At the r²SCAN+rVV10+SOC level, ZrC₁₂ (#225) shows a formation energy of 2.21 eV/atom.
At the r2SCAN level, chalcopyrite MgSiP2 (I-42d) shows a volume of 20.8 Å³/atom. Measurements on MgSiP2 (I-42d) find a volume of 20.65 Å³/atom (diffraction).
At the PBEsol level, HfWCSi (R3m) shows a mean Fermi velocity of 3.866 10⁵ m/s.
According to rVV10, C₇H₈S (#4) (biaxially strained by +2.4% in the (010) plane) has a volume of 10.3 Å³/atom.
According to HSE06, Al₂Sc (#191) has a density of states within about 0.2 eV of the Fermi level of 0.295 states/eV per atom and a mean Fermi velocity of 7.301 10⁵ m/s.
According to r2SCAN, AuCuNi₆ (#10) has a magnetic moment of 0.48 μB/atom.
According to r2SCAN, zinc metasilicate (#38) has a formation energy of -2.33 eV/atom. In experiments on ZnSiO3 (phase not stated), the formation enthalpy is -2.616 eV/atom.
At the r2SCAN level, Gd2S3-type yttrium oxide shows a longest distance from O to its first shell of neighbours of 2.669 Å.
At the r2SCAN level, Sn₃AgAu₃ (#8) shows a volume of 22.2 Å³/atom.
According to HSE06, SnZrS₄ (#44) (cell parameters taken from ZrSnSe₄) has a calculated smallest direct gap of 2.080 eV.
At the HSE12s level, Ni₃Cu₃Sc₅Mg (#44) shows a calculated band gap of 0.00 eV.
According to PET-OMat-S (machine-learned potential), GaNa₃I₄ (#139) ([110] axis strained uniaxially by +3%) has an energy relative to the unstrained cell of 1.785 meV/atom and a uniaxial stress, positive in tension of 0.530 GPa.
At the HSE06 level, Cu₄KS₃ (#123) shows a density of states within about 0.2 eV of the Fermi level of 0.349 states/eV per atom.
At the MS-B86bl level, ordered Sr₀.₅Ca₀.₅Si₀.₇₅Ge₀.₂₅N (#6) shows a density of states within about 0.4 eV of the Fermi level of 0.185 states/eV per atom.
According to PBEsol, calcium hydride fluoride (#215) has a volume of 13.2 Å³/atom.
According to PBEsol, YLuAsSb (#160) has a density of states within about 0.2 eV of the Fermi level of 0.156 states/eV per atom, a mean Fermi velocity of 7.403 10⁵ m/s, a shear modulus (Hill average) of 46.02 GPa, a Young's modulus (Hill average) of 114.6 GPa, an elastic constant C11 of 129.7 GPa and an elastic constant C12 of 37.57 GPa.